Na2AgCl3 [Immm], +2% biaxial strain in the (001) plane, other dimensions held
functional: PET-OMat-S+D3(BJ) (machine-learned potential)
remark: without LO-TO splitting
ω_max(Γ): 178 cm^-1

h-BN [P63/mmc], +1.5% uniaxial strain along [1-100], other dimensions held
functional: rVV10
remark: without LO-TO splitting
ω_max(Γ): 1294 cm^-1
expt.: unstrained BN (hexagonal, AA' stacking, P63/mmc): highest zone-centre phonon = 1366 cm⁻¹ (Raman spectroscopy)

InHg2CuTe4 [No. 8]
functional: r2SCAN meta-GGA
remark: without LO-TO splitting
ω_max(Γ): 166 cm^-1

MgCdZnTe3 [Cm]
functional: r2SCAN meta-GGA
remark: without LO-TO splitting
ω_max(Γ): 256 cm^-1

Co2ScBSi [No. 107]
functional: HSE06 hybrid DFT
remark: without LO-TO splitting
ω_max(Γ): 536 cm^-1

NiNb5 [No. 65], at 20 GPa
functional: HSE06 hybrid DFT
remark: without LO-TO splitting
ω_max(Γ): 293 cm^-1

LuBaO6I [No. 149]
functional: r2SCAN meta-GGA
remark: without LO-TO splitting
ω_max(Γ): 691 cm^-1

Ni2Ti [No. 227]
functional: SevenNet-0 (machine-learned potential)
remark: without LO-TO splitting
ω_max(Γ): 403 cm^-1

Li2Be2PBi [P4mm]
functional: DFT (PBEsol)
remark: without LO-TO splitting
ω_max(Γ): 524 cm^-1

WOCl4 [I4], -0.5% biaxial strain in the (001) plane
functional: rVV10
remark: without LO-TO splitting
ω_max(Γ): 772 cm^-1

BaSr2NiSi2O8 [P-3m1]
functional: r2SCAN meta-GGA
remark: without LO-TO splitting
ω_max(Γ): 1016 cm^-1

ordered In0.125Ga0.125Al0.75N [No. 156]
functional: PET-MAD-S 1.6 (machine-learned potential)
remark: without LO-TO splitting
ω_max(Γ): 812 cm^-1

AlCoRuMn [No. 216]
functional: PET-OMat-S (machine-learned potential)
remark: without LO-TO splitting
ω_max(Γ): 341 cm^-1

RuTa5 [No. 12], under uniaxial strain of +3% in the [010] direction
functional: PET-OMat-S (machine-learned potential)
remark: without LO-TO splitting
ω_max(Γ): 195 cm^-1

In2Sb [No. 194]
functional: DFT (PBEsol)
remark: without LO-TO splitting
ω_max(Γ): 118 cm^-1

CaIrSn [P4/nmm], at 4.5 GPa
functional: PET-OMAD-S (machine-learned potential)
remark: without LO-TO splitting
ω_max(Γ): 225 cm^-1

PdBaO3 [No. 12]
functional: MACE-MPA-0 (machine-learned potential)
remark: without LO-TO splitting
ω_max(Γ): 536 cm^-1

GaIr2Mo [No. 123]
functional: DFT (PBEsol)
remark: without LO-TO splitting
ω_max(Γ): 260 cm^-1

Y4ZrScZn6 [C2/m]
functional: r2SCAN meta-GGA
remark: without LO-TO splitting
ω_max(Γ): 191 cm^-1

HfZn2O4 [No. 74]
functional: SevenNet-l3i5+D3(BJ) (machine-learned potential)
remark: without LO-TO splitting
ω_max(Γ): 656 cm^-1

LaCsSeTe [No. 160]
functional: r2SCAN meta-GGA
remark: without LO-TO splitting
ω_max(Γ): 152 cm^-1

InTlSeCl6 [No. 82], at the lattice parameters of TlInSeBr6
functional: DFT (PBEsol)
remark: without LO-TO splitting
ω_max(Γ): 272 cm^-1

TaLaCa2O6 [No. 148], +1.6% biaxial strain in (0001), no Poisson relaxation
functional: DFT (PBEsol)
remark: without LO-TO splitting
ω_max(Γ): 726 cm^-1

WTa2HfO10 [No. 99], strained +5.4% in shear between [110] and [001]
functional: HSE06 hybrid DFT
remark: without LO-TO splitting
ω_max(Γ): 1051 cm^-1

Al2Te5 [No. 36], biaxially strained by -1% in the (001) plane
functional: PET-OMAD-S+D3(BJ) (machine-learned potential)
remark: without LO-TO splitting
ω_max(Γ): 376 cm^-1

Ir4YCa [No. 216]
functional: HSE06 hybrid DFT
remark: without LO-TO splitting
ω_max(Γ): 231 cm^-1

Ca2NBr [R3m]
functional: DFT (PBEsol)
remark: without LO-TO splitting
ω_max(Γ): 418 cm^-1

cesium hydrogen sulfide (CsHS) [No. 11], at the lattice parameters of CsHSe
functional: r²SCAN+D3(BJ)-ATM
remark: without LO-TO splitting
ω_max(Γ): 2660 cm^-1

SrHg2Mg2 [I4/mmm]
functional: DFT (PBEsol)
remark: without LO-TO splitting
ω_max(Γ): 240 cm^-1

Mn2CaAs2 [No. 164], biaxially strained by +3% in the (0001) plane
functional: r2SCAN meta-GGA
remark: not the ground state; without LO-TO splitting
ω_max(Γ): 209 cm^-1

alpha-vanadium(V) oxide
functional: HSE06 hybrid DFT
remark: doubtful: it relaxed to a cell whose proportions differ from the given one's by over 8%; without LO-TO splitting
ω_max(Γ): 1138 cm^-1
expt.: highest zone-centre phonon = 996 cm⁻¹ (layered V2O5 (PDF 41-1426), powder, operando Raman spectroscopy)

Al3NiLa [No. 119], at the lattice parameters of LaNiGa3
functional: SevenNet-l3i5 (machine-learned potential)
remark: without LO-TO splitting
ω_max(Γ): 397 cm^-1